Computed values

MN15-L run on orthorhombic ordered PbSe₀.₅Te₀.₅ (Pmm2), +2.4% [010] uniaxial strain finished: computed lowest direct bandgap = 0.650 eV; vs observed: unstrained PbSe0.5Te0.5 (alloy, Fm-3m): band gap = 0.3 eV (300 K, optical gap)
hybrid DFT (HSE06) run on Mg3Ga2O6 (R3m), -2.4% biaxial strain in the (0001) plane finished: computed lowest direct bandgap = 4.713 eV
DFT (r2SCAN) run on orthorhombic InS (Pnnm), -3.6% (100) biaxial strain finished: computed lowest direct bandgap = 2.345 eV; vs observed: unstrained InS (orthorhombic, Pnnm): smallest direct gap = 2.58 eV (single crystal, 10 K, optical absorption)
DFT (PBEsol) run on Ruddlesden–Popper K₂O₇SrTa₂, at 6 GPa finished: computed lowest direct bandgap = 2.429 eV
hybrid DFT (HSE06) run on cubic OZn (F-43m), +1.5% [001] uniaxial strain finished: computed lowest direct bandgap = 2.197 eV; vs observed: unstrained OZn (zinc blende, F-43m): band gap = 3.27 eV
HISS run on orthorhombic Cd₂MgSe₅Zn₂ (Imm2), constrained to the MgCd₂Zn₂S₅ lattice finished: computed lowest direct bandgap = 3.005 eV
WC run on tetragonal AsCuNa₂S₄ (I-42m), constrained to the Na₂CuSbS₄ lattice finished: computed lowest direct bandgap = 0.791 eV
optB86b-vdW run on chalcopyrite BeSiN2 (I-42d), -0.75% biaxial strain in the (100) plane finished: computed lowest direct bandgap = 3.573 eV
HISS run on orthorhombic O₃SrZr (Pnma), +1% (001) biaxial strain finished: computed lowest direct bandgap = 6.142 eV
DD-r²SCANH run on tetragonal CdNa₂Se₄Sn (I-4), constrained to the Na₂CdSnS₄ lattice finished: computed lowest direct bandgap = 3.213 eV
DFT (r2SCAN) run on tetragonal As₃GaIn₂ (I-4m2) finished: computed lowest direct bandgap = 0.198 eV
optB88-vdW run on monoclinic Hf₂Na₂O₅ (C2/m), -0.75% [100] uniaxial strain finished: computed lowest direct bandgap = 3.526 eV
r²SCAN50 run on tetragonal ordered Si₀.₂₅Ge₀.₇₅O₂ (P-4), under biaxial strain of +2.4% in the (001) plane, other dimensions fixed finished: computed lowest direct bandgap = 10.03 eV, E_strain = 3.126 meV/atom, average in-plane stress (tensile positive) = 1.277 GPa
GW (G0W0 from r²SCAN) run on rhombohedral AsISr₂ (R-3m), +1.5% [1-100] uniaxial strain finished: computed lowest direct bandgap = 2.799 eV
hybrid DFT (HSE06) run on kesterite-type Cu₂Se₄SnZn, -2% (001) biaxial strain finished: computed lowest direct bandgap = 0.761 eV; vs observed: unstrained Cu2Se4SnZn (tetragonal (kesterite or stannite), I-4): band gap = 0.93 eV (300 K, spectroscopic ellipsometry)
r²SCAN0 run on tetragonal AsCdNaO₄ (I-4) finished: computed lowest direct bandgap = 5.485 eV
hybrid DFT (HSE06) run on cubic IK₂O₆Y (Fm-3m), +3% (001) biaxial strain finished: computed lowest direct bandgap = 4.023 eV, E_strain = 20.63 meV/atom, average in-plane stress (tensile positive) = 7.293 GPa
PBEsol0 run on In3As2N (I-4m2) (remark: doubtful: the run may have ended in a false, metastable or unconverged electronic or spin state) finished: computed lowest direct bandgap = 0.498 eV
HSE06+D3(BJ) run on trigonal HfPt₃S₈ (P-3m1) finished: computed lowest direct bandgap = 1.584 eV
hybrid DFT (HSE06) run on tetragonal O₂Sn (I-4) finished: computed lowest direct bandgap = 4.179 eV; vs observed: O2Sn (rutile, P42/mnm): band gap = 3.5 eV
vdW-DF3-opt2 run on Cd3Zn2STe4 (Cm), -3.6% biaxial strain in the (010) plane, other dimensions held finished: computed lowest direct bandgap = 0.831 eV
hybrid DFT (HSE06) run on rhombohedral Au₃Bi₂CsK₂ (R-3m), constrained to the CsRb₂Au₃Bi₂ lattice finished: computed lowest direct bandgap = 1.446 eV
DD-RSH-CAM run on rhombohedral BeHgS₄Zn₂ (R3m), -0.75% [1-100] uniaxial strain finished: computed lowest direct bandgap = 2.441 eV
HSEsol run on Cd2SSe (R3m), +3% biaxial strain in the (0001) plane, other dimensions held finished: computed lowest direct bandgap = 1.394 eV